Simulation summary

When Sc6Ru4FeCo (P4/mmm, tetragonal) (1 + 1 superlattice) is calculated with HSE06 (remark: doubtful: it includes the strain energy of another functional's geometry), the formation energy is -0.55 eV/atom.
When W2Pt2AlCu (P21/m) (2 + 2 superlattice) is calculated with r²SCAN, the volume is 14.7 Å³/atom.
We ran PET-OMat-S (machine-learned potential) on TiVN2 (R-3m, rhombohedral) (2 + 2 superlattice) and found that its formation energy is -1.40 eV/atom.
Experimentally, NbCo2 (Fd-3m) has a volume of 12.95 Å³/atom (diffraction). When NbCo2 (Fd-3m, cubic) is calculated with PBEsol, the volume is 12.2 Å³/atom.
When BaMgO4 (C2, monoclinic) is calculated with RPA@r²SCAN, the formation energy is -1.81 eV/atom.
Experiment gives Lu (P63/mmc) a band gap of 0 eV (a metal, no gap). We ran r²SCAN on hexagonal close-packed Lu and found that its computed band gap is 0.00 eV.
We ran WC on CsRbHfF4Br2 (P2/m, monoclinic) (2 + 2 superlattice) (remark: doubtful) and found that its electron effective mass is 3.69 m_e.
When AgGa3P2Se2 (P-4m2, tetragonal) is calculated with PBEsol, the computed band gap is 0.50 eV.
We ran HLE17 on a freestanding sheet of ZrSeHI (two layers, parallel, Se over H) (remark: doubtful) and found that its electron affinity is 4.00 eV.
When CsSnI3 (R3m) is calculated with PBEsol (remark: doubtful: the k-mesh, or the interpolation on it, may be too coarse), the computed band gap is 0.34 eV.
When Cu3In (Pmmn, orthorhombic) is calculated with HSE06, the computed band gap is 0.00 eV.
When Ti2ZnCdMg4 (P4/mmm) (1 + 1 superlattice) is calculated with SevenNet-0 (machine-learned potential) (remark: not the ground state), the volume is 19.4 Å³/atom.
We ran MACE-MPA-0 (machine-learned potential) on MnFeNi4Si2 (P4/mmm, tetragonal) and found that its bulk modulus is 183 GPa.
We ran HSE06 on Ba2SrMgSe2S2 (Pm, monoclinic) (1 + 1 superlattice) and found that its volume is 29.1 Å³/atom.
We ran r²SCAN on ZnSiAsP (P-4, tetragonal) (2 + 2 superlattice) and found that its volume is 20.1 Å³/atom.
We ran SevenNet-0 (machine-learned potential) on Sc4RuCuAgGa (R-3m, rhombohedral) (2 + 2 superlattice) and found that its elastic constant C44 is 16.55 GPa, its Poisson's ratio (Hill average) is 0.401, its longitudinal speed of sound in a polycrystal is 4.461 km/s, its transverse speed of sound in a polycrystal is 1.810 km/s and its elastic Debye temperature is 231.6 K.
When Mo2RuPtSi2 (P21/c, monoclinic) (2 + 2 superlattice) is calculated with HSE06, the formation energy is -0.52 eV/atom.
When ZrTiIr4Cu2 (P4/mmm, tetragonal) (1 + 1 superlattice) is calculated with PET-OMat-S (machine-learned potential), the bulk modulus is 219 GPa.
We ran LDA on AlB2 (P6/mmm) and found that its density of states within about 0.4 eV of the Fermi level is 0.120 states/eV per atom.
We ran vdW-DF-cx on Sr2AgMg (P21/m, monoclinic) and found that its volume is 33.6 Å³/atom.
When TaPd3 (Pmmn) is calculated with MACE-MPA-0 (machine-learned potential), the shear modulus (Hill average) is 75.09 GPa, the Young's modulus (Hill average) is 200.3 GPa, the highest zone-centre vibration of the computed cell is 197.3 cm⁻¹, the Poisson's ratio (Hill average) is 0.333, the longitudinal speed of sound in a polycrystal is 4.739 km/s and the transverse speed of sound in a polycrystal is 2.369 km/s.
When SnZnTeSe (P3m1, trigonal) is calculated with r²SCAN+rVV10, the hole mass (harmonic mean over directions) is 0.423 m_e.
In experiments on GaAs (phase not stated), the band gap is 1.43 eV (low-temperature grown). When wurtzite GaAs (P63mc) is calculated with r²SCAN+rVV10, the computed band gap is 1.04 eV.
When VRh (P4/mmm) is calculated with SCAN+rVV10, the density of states within about 0.4 eV of the Fermi level is 1.011 states/eV per atom.